First-principles data

With PET-OMat-S (machine-learned potential), we obtain for SrPdIrGe2 in I-4m2 (remark: without LO-TO splitting) a maximum zone-center phonon frequency (no LO-TO splitting) of 211 cm^-1.
With PBEsol, we obtain for GeO₈Pb₃ in P4̄m2 (remark: without LO-TO splitting) a maximum zone-center phonon frequency (no LO-TO splitting) of 666 cm^-1.
In experiments on SiC (3-layer polytype, F-43m), the highest zone-centre phonon is 795 cm⁻¹ (Raman). Calculations on silicon carbide in Pnnm with PBEsol (remark: without LO-TO splitting) yield a maximum zone-center phonon frequency (no LO-TO splitting) of 944 cm^-1.
Calculations on cobalt metaborate in C2/c with HSE06 (remark: not the ground state; doubtful: the run may have ended in a false, metastable or unconverged electronic or spin state; without LO-TO splitting) yield a maximum zone-center phonon frequency (no LO-TO splitting) of 1132 cm^-1.
Calculations on RhPt₄Al₅ intermetallic in P4/mmm with PET-OMat-S (machine-learned potential) (remark: without LO-TO splitting) yield a maximum zone-center phonon frequency (no LO-TO splitting) of 347 cm^-1.
With PBEsol, we obtain for Ca₂Pd₃Ga intermetallic in R3̄m (remark: without LO-TO splitting) a maximum zone-center phonon frequency (no LO-TO splitting) of 247 cm^-1.
With PET-MAD-S 1.6 (machine-learned potential), we obtain for KCdYF6 in P312 (remark: without LO-TO splitting) a maximum zone-center phonon frequency (no LO-TO splitting) of 450 cm^-1.
With Stillinger-Weber (force field), we obtain for ordered Hg₀.₅Zn₀.₅Se in Pmc2₁ (remark: without LO-TO splitting) a maximum zone-center phonon frequency (no LO-TO splitting) of 313 cm^-1.
Calculations on niobium gallium carbide MAX phase in P6₃/mmc (+1.5% biaxial strain in the (0001) plane, other dimensions held) with PBEsol (remark: without LO-TO splitting) yield a maximum zone-center phonon frequency (no LO-TO splitting) of 635 cm^-1.
Calculations on Ti2WNi in P4/mmm with PET-OMat-S (machine-learned potential) (remark: without LO-TO splitting) yield a maximum zone-center phonon frequency (no LO-TO splitting) of 297 cm^-1.
Calculations on Sn2Cl3Br in Cmcm with rVV10 (remark: without LO-TO splitting) yield a maximum zone-center phonon frequency (no LO-TO splitting) of 242 cm^-1.
With GFN1-xTB (tight binding), we obtain for the tungsten titanium molybdenum selenide W₂TiMoSe₈ in Pmm2 (remark: doubtful: it relaxed to a cell whose proportions differ from the given one's by over 8%; without LO-TO splitting) a maximum zone-center phonon frequency (no LO-TO splitting) of 301 cm^-1.